First-principles data

According to BEEF-vdW, Cs$_{2}$AgVS$_{4}$ (Fddd) has a volume of 33.5 Å³/atom. Experimentally, Cs2AgVS4 (Fddd) has a volume of 30.87 Å³/atom (diffraction).
At the RPBE level, BaTm$_{2}$ZnO$_{5}$ (Pnma) shows a volume of 14.1 Å³/atom. Measurements on it find a volume of 13.57 Å³/atom (diffraction).
According to r2SCAN+U, RbCoF$_{3}$ (rubidium cobalt trifluoride) (Pm$\bar{3}$m) has a volume of 14.0 Å³/atom.
At the MS2 level, YbB6 (Pm-3m) shows a volume of 9.8 Å³/atom.
According to r2SCANh, wurtzite BeO (P63mc) has a volume of 6.8 Å³/atom. In experiments on BeO (P63mc), the volume is 6.90 Å³/atom (diffraction).
According to r²SCAN, CsPbI2Br (Pnma) has a volume of 46.0 Å³/atom. When CsPbI2Br (P21/m) is measured, the volume is 48.16 Å³/atom (295 K, diffraction).
At the GGA-PBE level, CuF (F-43m) shows a volume of 14.5 Å³/atom.
At the HSE06+D3 level, wolframite-type magnesium molybdate shows a volume of 10.6 Å³/atom. Measurements on MgMoO4 (C2/m) find a volume of 13.23 Å³/atom (293 K, diffraction).
According to optB88-vdW, cubic silicon hexaboride has a volume of 10.1 Å³/atom. Experiment gives it a volume of 10.06 Å³/atom (diffraction).
According to PBE+D3, manganese aluminum oxide spinel (Fd$\bar{3}$m) (remark: D3 may have made this false) has a volume of 9.9 Å³/atom.
According to r2SCANh, CsCl-type IrAl has a volume of 13.3 Å³/atom.
According to optB88-vdW, double perovskite barium nickel tungstate has a volume of 13.3 Å³/atom. Experiment gives it a volume of 13.12 Å³/atom (diffraction).
At the optB86b-vdW level, β-cobalt monoaluminide shows a volume of 11.4 Å³/atom.
At the GGA-PBEsol level, scheelite lithium yttrium fluoride shows a volume of 11.8 Å³/atom. Experiment gives LiYF4 (I41/a) a volume of 11.93 Å³/atom (diffraction).
At the LAK level, o-Fe$_{7}$C$_{3}$ (Pnma) shows a volume of 9.7 Å³/atom. As measured, it has a volume of 9.31 Å³/atom (diffraction).
According to r2SCAN+D3, Ba2CoWO6 (Fm-3m) has a volume of 13.2 Å³/atom. When it is measured, the volume is 13.30 Å³/atom (diffraction).
According to revPBE, LiFePO4 (Pnma) has a volume of 11.0 Å³/atom. Experiment gives it a volume of 10.41 Å³/atom (293 K, diffraction).
At the HSE06 level, Zn$_{3}$In$_{2}$S$_{6}$ (P3m1) shows a volume of 21.8 Å³/atom. In the lab, it shows a volume of 22.29 Å³/atom (diffraction).
According to vdW-DF3-opt2, Heusler Ru$_{2}$MnGe has a volume of 13.2 Å³/atom.
According to r2SCANh, Mn$_{2}$Mo$_{3}$O$_{8}$ (P6$_{3}$mc) has a volume of 11.4 Å³/atom. Experiment gives Mn2Mo3O8 (P63mc) a volume of 11.50 Å³/atom (diffraction).
At the optB86b-vdW level, rock-salt silver(I) chloride (Fm$\bar{3}$m) shows a volume of 21.0 Å³/atom. Measurements on AgCl (Fm-3m) find a volume of 21.33 Å³/atom (diffraction).
At the HSEsol level, HoAu$_{3}$ (Pmmn) shows a volume of 18.9 Å³/atom. Measurements on it find a volume of 19.13 Å³/atom (diffraction).
At the r²SCAN level, B1 dysprosium monoarsenide shows a volume of 24.4 Å³/atom. Experimentally, it has a volume of 24.14 Å³/atom (diffraction).
At the r2SCAN0 level, NaInSe2 (R-3m) shows a volume of 23.7 Å³/atom. Experimentally, it has a volume of 23.79 Å³/atom (diffraction).
According to LAK, Ba$_{4}$Ag$_{3}$Ge$_{20}$ (Pm$\bar{3}$n) has a volume of 25.4 Å³/atom. Experimentally, it has a volume of 23.59 Å³/atom (diffraction).
At the vdW-DF2 level, C15 LaIr$_{2}$ shows a volume of 21.2 Å³/atom. Measurements on it find a volume of 18.92 Å³/atom (diffraction).
At the HSE06+D3 level, AlB2-type LuB2 (P6/mmm) shows a volume of 10.8 Å³/atom. Measurements on it find a volume of 11.26 Å³/atom (diffraction).
According to optB86b-vdW, Ca$_{12}$Al$_{14}$O$_{33}$ (dodecacalcium hepta-aluminate) (I$\bar{4}$) has a volume of 14.7 Å³/atom.
At the vdW-DF3-opt2 level, B2 RhAl (Pm-3m) shows a volume of 13.3 Å³/atom.
At the HSE06+D3 level, β-manganese monosulfide shows a volume of 21.1 Å³/atom. Measurements on it find a volume of 21.95 Å³/atom (diffraction).
According to B3LYP, gamma-caesium lead iodide (Pnma) has a volume of 52.7 Å³/atom. When it is measured, the volume is 47.46 Å³/atom (295 K, diffraction).
At the rVV10 level, jamesonite Pb$_{4}$FeSb$_{6}$S$_{14}$ shows a volume of 24.5 Å³/atom. As measured, it has a volume of 23.81 Å³/atom (diffraction).